DFT results

PBEsol gives a neutral carbon-on-germanium antisite (CGe) (site 2 of 2) in PbGeC2 in P3m1, No. 156 (32-site supercell, all Δμ = 0 relative to the elemental phases) a defect formation enthalpy ΔHf of 3.35 eV.
PBE+D3 gives the wurtzite gallium arsenide (11-20) surface in P63mc, No. 186 (6.0 Å thick film) (remark: doubtful: it includes the strain energy of another functional's geometry) a surface energy of 0.71 J/m^2. As measured, GaAs (F-43m) has a surface energy of 0.73 J/m² (single crystal, (110) face, indentation bend fracture).
PBE gives the NaCrSe2 (11-20) surface in R-3m, No. 166 (7.6 Å thick film) a mean nearest-neighbor separation of 2.575 Å, a z_max − z_min of the slab's atomic positions of 5.827 Å and a smallest interatomic separation of 2.420 Å.
PBE+U predicts that the (100) facet of HfTiO4 (hafnium titanate) in C2/m, No. 12 (10.0 Å thick film) has an electron affinity of 3.29 eV.
PBEsol predicts that Mn substituting for Fe (next to 8 Fe) in Fe9Co7 in Pm-3m (11.1% Mn) has an average DOS within approximately ±0.4 eV of the Fermi level of 0.803 states/eV per atom, a spin polarization near the Fermi level of -22.66 %, a net spin magnetic moment per cell of 35.7 Bohr magnetons and a largest local spin magnetic moment μ_spin of 2.700 Bohr magnetons.
LDA predicts that a sheet of α-AgF2 in Pbca (4 layers) has an average DOS within approximately ±0.2 eV of the Fermi level of 0.575 states/eV per atom.
PBEsol predicts that the CdHgAsI (11-20) surface in R3m, No. 160 (9.2 Å thick film) (remark: doubtful: it includes the strain energy of another functional's geometry) has a surface energy of 0.23 J/m^2.
PBE gives In6Ga2P6AsSb in Cm, No. 8 a calculated density of 4.751 g/cm^3, a mean nearest-neighbor separation of 2.517 Å, a cell length a of 27.59 Å, a unit-cell parameter b of 4.217 Å, a unit-cell parameter c of 7.303 Å and an angle β between the conventional lattice vectors a and c of 95.25 °.
RPBE predicts that TiCoCuAl in P4mm, No. 99 has an average DOS within approximately ±0.2 eV of the Fermi level of 0.759 states/eV per atom and a mean magnitude of the group velocity on the Fermi surface of 2.840 10⁵ m/s.
r²SCAN+rVV10 gives a neutral Au-on-Ge antisite (site 2 of 2) in K3AuGe4 in Pmmn (32-atom cell) a net spin magnetic moment per cell of 1 Bohr magnetons and a largest local spin magnetic moment μ_spin of 0.111 Bohr magnetons.
B3LYP gives Mg2HgS2Se in P3m1 a calculated widest gap in the density of states around EF of 1.988 eV and a calculated ε(lowest unoccupied) − ε(highest occupied) of 1.988 eV.
PW91 predicts that InScZnO4 in R3m, No. 160 has a directionally averaged hole effective mass (harmonic mean) of 0.849 m_e.
r²SCAN gives a copper substitutional on hafnium (CuHf) in polar orthorhombic hafnia in Pca21, No. 29 (1 of 8 replaced) a net spin magnetic moment per cell of 1 Bohr magnetons and a largest local spin magnetic moment μ_spin of 0.399 Bohr magnetons.
LDA predicts that a sheet of PbSnO2 in P4mm, No. 99 (N = 2 layers) (remark: doubtful) has an IP of 3.50 eV.
PBEsol gives a tin substitutional on niobium (SnNb) in WC-type niobium nitride in P-6m2, No. 187 (25% Sn-doped, under +0.75% (0001) epitaxial strain) a cell length a of 2.956 Å, a unit-cell parameter c of 2.954 Å, an average of the 6 shortest interatomic distances from the doping site of 2.329 Å and a relative variation of the volume per atom of 3.731 %.
vdW-DF-cx gives Cd4TeSe3 in P-43m, No. 215 an excess enthalpy over a mechanical mixture of F-43m CdTe and F-43m CdSe of 11.12 meV/atom.
r²SCAN predicts that the PtSn4 (110) surface in Ccce, No. 68 (8.4 Å thick film) has a surface energy of 0.58 J/m^2.
vdW-DF-C09 predicts that LiAg2Ga in Fm-3m, No. 225 has an average DOS within approximately ±0.4 eV of the Fermi level of 0.266 states/eV per atom.
LDA predicts that Sc2CN in P4/mmm has an average DOS within approximately ±0.4 eV of the Fermi level of 0.419 states/eV per atom and an excess enthalpy over a mechanical mixture of Fm-3m ScN and Fm-3m ScC of 32.46 meV/atom.
r²SCAN predicts that the (11-20) surface of InGa2AlSb4 in R3m (8.8 Å film) has a mean nearest-neighbor separation of 2.670 Å, a z_max − z_min of the slab's atomic positions of 7.685 Å and a smallest interatomic separation of 2.632 Å.
HSE06 gives a sheet of 3R-MoSe2 in R3m (2 layers) (remark: doubtful: the step to a band edge, which was taken from another method's bands, may not hold here) a calculated Eg (direct) of 2.051 eV. As measured, bulk MoSe2 (P63/mmc) has a smallest direct gap of 1.55 eV (single crystal, 300 K, A exciton transition energy, exciton binding not added, piezoreflectance).
PBE+D3(BJ) predicts that a germanium substitutional on antimony (GeSb) in trigonal cesium antimony bromide in P-3m1, No. 164 (1 of 4 replaced) (remark: doubtful: it includes the strain energy of another functional's geometry) has a substitution energy of 0.51 eV.
PBE predicts that the α-PbO2-type germania (010) surface (8.1 Å thick film) has an IP of 7.73 eV.
MACE-MPA-0 (machine-learned potential) gives a neutral Sb vacancy in NiAs-type PtSb in P63/mmc (32-atom cell, Sb-rich) a defect formation enthalpy ΔHf of 1.68 eV.
SevenNet-l3i5 (machine-learned potential) predicts that HfIr3Co3As4 in Amm2, No. 38 has a VRH shear modulus G of 42.40 GPa, an aggregate Young's modulus Y (VRH) of 119.2 GPa and a largest normal-mode wavenumber at the simulation cell's Brillouin-zone center of 297.9 1/cm.
PBE predicts that H substituting for N in TaNbCN in P3m1 (11.1% H) has a cell length a of 3.004 Å, a unit-cell parameter c of 5.769 Å, an average of the 6 shortest interatomic distances from the doping site of 2.314 Å and a relative variation of the volume per atom of 0.233 %.
HSE06@PBE gives the BeZn2S3 (11-20) surface in P3m1, No. 156 (3.7 Å thick film) an IP of 7.21 eV.
LDA predicts that the (110) facet of Cu (copper) (5.0 Å thick film) has a vacuum work function of 4.51 eV. In experiments on the (110) surface of Cu (Fm-3m), the work function is 4.48 eV (single crystal, (110) face, photoelectric yield).
rev-vdW-DF2 predicts that NiRhAs2Se6 in C2, No. 5 has a volume per atom of 21.8 Å3/atom.
PBE gives the CoCu (11-20) surface in P-6m2, No. 187 (4.9 Å thick film) a vacuum work function of 3.83 eV.
LDA gives a neutral Al-on-Ni antisite in TiNiAl4 in Amm2 (36-atom cell) an average DOS within approximately ±0.4 eV of the Fermi level of 0.430 states/eV per atom.
LDA gives the HfTiC (11-20) surface in R3m, No. 160 (6.3 Å thick film) an average DOS within approximately ±0.2 eV of the Fermi level of 1.012 states/eV per atom.